Calculated properties

HSE06 gives orthorhombic AlCuGaZr (space group Pmmm) a calculated energy gap of 0.00 eV.
HSE06 gives tetragonal B2Ta2V (space group P4/mbm) a lowest zone-center optical phonon frequency (negative if imaginary) of 131.1 cm-1.
As measured, MgO (Fm-3m) has a band gap of 7.7 eV (direct, optical). HSE06 predicts that rhombohedral magnesium monoxide (MgO) (space group R-3m) has a calculated E_g^dir of 5.838 eV.
As measured, unstrained Bi4Se3 (R-3m) has a volume of 30.08 Å³/atom (diffraction). r2SCAN+D3(BJ) predicts that laitakarite (Bi4Se3) (space group R-3m) (-4.5% uniaxial strain along [1-100]) has a volume per atom of 30.4 Å³ per atom.
r2SCAN gives hexagonal pentacopper silicide (Cu5Si) (space group P-62m) (-3% uniaxial strain along [11-20]) a near-Fermi-level density of states (DOS, window half-width ≈ 0.2 eV) of 0.278 states/eV per atom, an elastic strain energy of 3.431 meV atom⁻¹ and a σ_uniaxial (tensile > 0) of -2.844 GPa.
PBEsol predicts that rhombohedral BiLiMg (space group R-3m) has a bulk modulus of 31 GPa.
PBEsol gives trigonal H6IrPbRb (space group P3m1) a volume per atom of 13.9 Å³ per atom.
r2SCAN gives orthorhombic MgSeTe4Zn4 (space group Imm2) (+2.4% uniaxial strain along [001]) a longest Zn bond length in the first coordination shell of 2.651 Å and an average lateral strain of -0.849 %.
HSE06 predicts that Pd5SnP (space group P4/mmm) has a calculated energy gap of 0.00 eV.
HSE06+D3(BJ) gives trigonal CSe2TaTi (space group P3m1) a calculated energy gap of 0.00 eV.
MS0 predicts that rhombohedral magnesium metasilicate (MgSiO3) (space group R32) (remark: doubtful) has a hole effective mass (harmonic mean over directions) of 2.691 mₑ.
As measured, unstrained Se (P3221) has a smallest direct gap of 1.95 eV (at an unstated temperature). r2SCAN+D3(BJ) gives trigonal elemental selenium (Se) (space group P3_121) (+0.75% shear strain between [11-20] and [0001]) a calculated E_g^dir of 1.260 eV.